First-principles data

formula, symmetry, case, functional, mean atomic volume [Å³/atom], experiment
MgWP2, P63/mmc, -, r2SCAN meta-GGA, 16.2, -
HfSeS2, P21/m, -, r²SCAN+D4, 21.5, -
KRh2As2, I4/mmm, -, r2SCAN meta-GGA, 21.4, -
BaBr2O4, C2/m, -, r2SCAN meta-GGA, 18.4, -
Mg5HfAl2B4, P-6m2, -, DFT (PBEsol), 15.1, -
Tl3In2Cl7, P-1, -, optB86b-vdW, 29.3, -
Na2PtI6, P312, -, r²SCAN+rVV10, 36.5, -
LuMg2Zn4, I4/mmm, -, DFT (PBE), 18.4, -
LiRaF3, P63/mmc, -, r²SCAN+rVV10, 13.3, -
KInP2S6, R3, -, r²SCAN+rVV10, 27.2, -
NaAsTe2, R-3m, -, r²SCAN+rVV10, 28.1, -
P2TeO7, P21/c, -, r²SCAN+rVV10, 12.9, -
Sc2Zr12Ni10Cu41, P-6, -, r2SCAN meta-GGA, 13.5, -
Ca2TiSnO6, P21/c, -, r2SCAN meta-GGA, 11.8, -
phosphorus pentoxide, R3c, -, r2SCAN meta-GGA, 17.2, volume 14.59 Å³/atom (diffraction)
Li2Be4Al2B3, I4/mmm, -, DFT (PBEsol), 10.0, -
Nb3ReCo2, Fmm2, -, r2SCAN meta-GGA, 14.8, -
thallium monosulfide, R-3m, -, r²SCAN+rVV10, 24.7, TlS (I4/mcm): volume 25.76 Å³/atom (diffraction)
Cs2Cr2O7, Cm, -, r2SCAN meta-GGA, 19.6, -
CsNa(IO3)2, R3, -, r2SCAN meta-GGA, 18.8, -
H2Si2O, Pmmn, -, r²SCAN+rVV10, 15.3, -
Pb5PtS4, R-3m, spin-paired calculation, r2SCAN meta-GGA, 25.8, -
zirconium nitride fluoride, R-3m, -, r²SCAN+D4, 13.2, -
Cs2TlInF6, Fm-3m, -, HSE06 hybrid DFT, 21.8, -